{"compound": "HfMgTi₂Sb₂", "space_group": "I4mm", "system": "at the lattice parameters of HfMgTi₂Bi₂", "method": "PBEsol", "calculated bandgap [eV]": 0.00}
{"compound": "PdPtB", "space_group": "P2/m", "system": "(001)-plane biaxial strain: +1.5%", "method": "BLYP", "calculated bandgap [eV]": 0.00}
{"compound": "Sr₂Pd₃CuBi₄", "space_group": "P-4m2", "system": "[100] axis strained uniaxially by -1.6%", "method": "optB86b-vdW", "calculated bandgap [eV]": 0.00}
{"compound": "monoclinic tetrabromomethane", "method": "vdW-DF2", "calculated bandgap [eV]": 2.78}
{"compound": "neon", "space_group": "Fm-3m", "method": "HISS", "calculated bandgap [eV]": 16.00, "measured": "Ne (Fm-3m): band gap 21.58 eV (at an unstated temperature, by optical transmission, on a film)"}
{"compound": "TaMoS₂Se₂", "system": "two-dimensional (2D) nanosheet", "method": "BEEF-vdW", "calculated bandgap [eV]": 0.00}
{"compound": "Ga₃Al₂N₂Sb₃", "space_group": "Cm", "system": "at the lattice parameters of Ga₃Al₂N₂As₃", "method": "r²SCAN+rVV10", "calculated bandgap [eV]": 0.00}
{"compound": "InSbSeTe₂", "space_group": "R-3m", "system": "ordered R-3m structure with 33% unlike-atom pairs", "method": "HSE06+D3(BJ)", "calculated bandgap [eV]": 0.65}